DFT results

Task: estimate the MACE-MPA-0 (machine-learned potential) result for Co2PdPt5 (I4/mmm) (+2.4% uniaxial strain along [001], other dimensions held).
Answer: uniaxial stress (tension positive) 6.999 GPa

Task: estimate the MACE-MPA-0 (machine-learned potential) result for Ca4Co2NiPtN4 (Fmmm).
Answer: incompressibility 102 GPa

Task: estimate the r²SCAN+SOC result for ordered Sr1.5Ca0.5Pt2Ga (C2).
Answer: density of states within about 0.4 eV of the Fermi energy 0.408 states/eV per atom and Ca2Pt2Ga–Sr2Pt2Ga mixing energy (Immm endmembers as reference) 7.929 meV per atom

Q: What does r2SCAN give for AsGa3N4 (R3m)?
A: The mass density is 5.642 g cm⁻³, the average nearest-neighbor distance is 1.951 Å, the length of lattice vector a is 3.193 Å, the unit cell dimension c is 34.01 Å and the ⟨d⟩ from the As site to its 4 NNs is 2.222 Å.

Q: What does LDA give for Mg3HgSe4 (R-3m) (remark: doubtful: the gap is so narrow that the bands may be crossed or inverted)?
A: The calculated band gap is 0.05 eV.

Task: estimate the r²SCAN+D3(BJ) result for 1T-tantalum(IV) selenide (P-3m1) (-2% axial strain in the [1-100] direction).
Answer: frequency of the lowest Γ-point optical mode (negative values denote imaginary frequencies) 151.7 1/cm

Task: estimate the PET-MAD-S 1.6 (machine-learned potential) result for Ca2InCuP2 (P-6m2) (lattice parameters set to Ca2AuCuP2 values) (remark: without LO-TO splitting).
Answer: highest Γ-point phonon frequency 377 1/cm

Task: estimate the HISS result for Pb2Si2CGe3 (Cm).
Answer: density of states within about 0.4 eV of the Fermi energy 0.052 states/eV per atom

Task: estimate the LDA result for AsSeCl (C2/m) (at a pressure of 1 GPa).
Answer: volume 22.5 Å^3/atom

Task: estimate the rev-vdW-DF2 result for ordered Ge0.8Si0.2 (R3m).
Answer: calculated direct band gap 0.293 eV
Experiment gives Ge0.8Si0.2 (hexagonal (lonsdaleite, 2H) random alloy, P63/mmc) a band gap of 0.57 eV (nanostructure, 4 K, photoluminescence).

Task: estimate the r2SCAN result for zinc-blende gallium mononitride ((001) biaxial strain, ε = -0.8%).
Answer: calculated band gap 2.14 eV
When unstrained GaN (zincblende, F-43m) is measured, the band gap is 3.3 eV (0 K).

Q: What does r2SCAN give for 2H-indium monoarsenide (+2% axial strain in the [11-20] direction)?
A: The energy relative to the unstrained structure is 2.676 meV per atom and the uniaxial stress (tension positive) is 1.486 GPa.

Task: estimate the HSE06+D3 result for HfAs2O6F2 (P-3m1) (remark: doubtful: two programs disagree under rVV10).
Answer: unit cell dimension c 6.113 Å

Task: estimate the SCAN+rVV10 result for CaCd2ZnTe4 (R3m).
Answer: conduction-band effective mass 0.11 mₑ

Q: What does HSE06 give for Mg2Pd (I4/mmm) (lattice parameters set to Ti2Pd values) (remark: without LO-TO splitting)?
A: The highest Γ-point phonon frequency is 347 1/cm.

Q: What does SevenNet-0 (machine-learned potential) give for K2ScH5 (P4/mmm)?
A: The incompressibility is 14 GPa.

Task: estimate the PBEsol result for ScPtGa (P-62m).
Answer: incompressibility 137 GPa

Q: What does BLYP give for Rh2PdAuNi4Ge4 (I4mm) (biaxially strained by +1.6% in the (001) plane, cell otherwise fixed)?
A: The calculated band gap is 0.00 eV.

Task: estimate the PBEsol result for Lu2C3N6 (C2/m) (remark: without LO-TO splitting).
Answer: highest Γ-point phonon frequency 2089 1/cm
Experiment gives Lu2C3N6 (R-3c) a highest zone-centre phonon of 2080 cm⁻¹ (infrared).

Q: What does rVV10 give for Y2ZnNi3 (R-3m)?
A: The volume is 16.6 Å^3/atom.

Task: estimate the r²SCAN+SOC result for NbO-type tungsten mononitride.
Answer: density of states within about 0.2 eV of the Fermi energy 0.279 states/eV per atom

Task: estimate the PBEsol result for GeTiO4 (C222_1) (remark: without LO-TO splitting).
Answer: highest Γ-point phonon frequency 998 1/cm

Task: estimate the MACE-MPA-0 (machine-learned potential) result for RbLiCd3O4 (Cm) (-0.5% axial strain in the [010] direction).
Answer: volume 16.4 Å^3/atom

Task: estimate the HSE06 result for Mg2Sc2N2SO (I4/mmm).
Answer: conduction-band effective mass 0.33 mₑ

Q: What does HSE06 give for Co8B3C (P422) (remark: doubtful: it relaxed to a cell whose proportions differ from the given one's by over 8%)?
A: The formation enthalpy is 0.03 eV atom⁻¹.

Task: estimate the Stillinger-Weber (force field) result for ordered CdS0.25Te0.75 (Pmn2_1).
Answer: GH 23.47 GPa, Young's modulus (Voigt–Reuss–Hill average) 60.24 GPa, highest Γ-point phonon frequency of the simulation cell 337.8 1/cm, ν_VRH 0.283, longitudinal wave velocity of the polycrystalline aggregate 3.689 km s⁻¹ and aggregate shear-wave velocity VS 2.029 km s⁻¹

Task: estimate the PBEsol result for TiNiAl4 (Amm2) (remark: without LO-TO splitting).
Answer: highest Γ-point phonon frequency 380 1/cm

Q: What does r²SCAN+SOC give for V8Pd (I4/mmm)?
A: The density of states within about 0.2 eV of the Fermi energy is 0.999 states/eV per atom.

Task: estimate the BEEF-vdW result for YIrZn (Cmcm).
Answer: volume 19.4 Å^3/atom

Task: estimate the PBEsol result for LuGa2N3 (Imm2) (lattice parameters set to LuAl2N3 values) (remark: without LO-TO splitting).
Answer: highest Γ-point phonon frequency 684 1/cm

Task: estimate the PBEsol result for Na2ThSnS4 (P2/m) (remark: without LO-TO splitting).
Answer: highest Γ-point phonon frequency 288 1/cm

Task: estimate the HSE06 result for CuAu-ordered copper thiogallate (P-4m2).
Answer: calculated direct band gap 1.791 eV
In the lab, CuGaS2 (chalcopyrite, I-42d) shows a band gap of 2.43 eV (300 K).